Task: estimate the r²SCAN+SOC result for Cd3HgTl4Cl4 (I-42m) (remark: doubtful: it includes the strain energy of another functional's geometry).
Answer: formation energy from the elements -0.6 eV per atom

Q: What does HSE06 give for Ga3Ni2Co (P4/mmm) (at p = 2 GPa) (remark: without LO-TO splitting)?
A: The highest-frequency Γ mode without LO–TO splitting is 242 1/cm.

Task: estimate the PBEsol result for AlCu4W (Cmmm).
Answer: D(E) averaged from about 0.2 eV below to about 0.2 eV above EF 0.528 states/eV per atom, Hill-averaged shear modulus GH 53.18 GPa, modulus of elasticity (Hill average) 145.2 GPa, direction-averaged Drude plasma frequency 4.469 eV, product of resistivity and electron mean free path, averaged over directions 10.83 10⁻¹⁶ Ω m² and Poisson's ratio (Voigt–Reuss–Hill average) 0.366

Task: estimate the PET-MAD-S 1.6 (machine-learned potential) result for ordered In0.4Ga0.2Al0.4P (R3m).
Answer: formation energy from the elements -0.5 eV per atom

Task: estimate the r2SCAN result for Ir2HfSc2 (P-3m1).
Answer: volume per atom 20 Å3/atom

Q: What does rSCAN give for B4PAsSb2 (Pmm2)?
A: The average electron effective mass is 0.33 m_0.

Task: estimate the vdW-DF2 result for PbGe8Si3 (P3m1) (remark: without LO-TO splitting).
Answer: highest-frequency Γ mode without LO–TO splitting 342 1/cm

Task: estimate the HSE06 result for RhKCs2Cl6 (Fm-3m).
Answer: theoretical E_gap 3.4 eV

Q: What does PBEsol give for WBi2O6 (Aea2)?
A: The volume per atom is 14 Å3/atom.
Measurements on WBi2O6 (Pca21) find a volume of 13.53 Å³/atom (296 K, diffraction).

Task: estimate the MACE-MPA-0 (machine-learned potential) result for ordered Rb0.5Li0.5Br (Immm) (+1.5% [100] uniaxial strain).
Answer: volume per atom 34 Å3/atom
Experimentally, unstrained Rb0.5Li0.5Br (Cmcm) has a volume of 31.56 Å³/atom (diffraction).

Q: What does r²SCAN+D4 give for Cs2SiAsP (Ima2)?
A: The directionally averaged hole effective mass (harmonic mean) is 0.788 m_0.

Task: estimate the WC result for Mg2Zn3Se5 (I-4m2).
Answer: volume per atom 24 Å3/atom